First-principles data

BaPdBi [P-6m2, No. 187]
functional: r²SCAN
density: 7.89 g/cm³
E_compound − E_competing phases: -20 meV per atom
cohesive energy of the solid: 3.66 eV per atom
total DOS at the Fermi energy: 0.68 per eV per atom

PbBiO2I [C2/m, No. 12]
functional: HSE
calculated energy band gap: 2.9 eV
observed: PbBiO2I (I4/mmm): band gap 1.9 eV

Y2CI [P63/mmc, No. 194]
functional: r2SCAN+rVV10, for the best-conducting or the mean polarisation
photon energy for an interband contribution of 1 to the imaginary permittivity (light polarized along the best-conducting direction or polarization-averaged): 0.53 eV
ħω_p of the lowest plasmon (most conductive polarisation or polarisation average): 16.57 eV

RhO(OH) [Pmn21]
functional: an optimally tuned hybrid (PBE-based)
tuned short-range Hartree–Fock exchange fraction: 15.1 %
second central moment of the Wannier function used in the tuning procedure: 2.69 Å²

AgPd2Te3Se3 [R3], wavelength: 633, thickness: 10
functional: r²SCAN
smallest principal plasma frequency ħω_p: 4.60 eV
plasma frequency anisotropy ω_p,mid/ω_p,max along the principal axes: 0.98
R at 633 nm: 78 %
Q_LSP (−ε′/ε″) at 633 nm: 0.97
L* colour parameter: 91
a* value: -1

YRu2B2 [Fddd]
functional: r2SCAN, from the optical spectrum
Drude plasma energy ħω_p: 2.88 eV

ZrOs2 [P63/mmc]
functional: r²SCAN
average volume per atom: 17 Å3/atom
observed: volume 16.57 Å³/atom (diffraction)

Ti2MoAl [Fm-3m]
functional: PBEsol, quasi-harmonic to first order
orientationally averaged linear TEC α at T = 300 K (GGA-PBEsol): 7.3 ppm/K
PBEsol mean coefficient of linear thermal expansion (CLTE) between 300 and 1000 K: 7.9 ppm/K
PBEsol Grüneisen parameter γ at 300 K: 1.41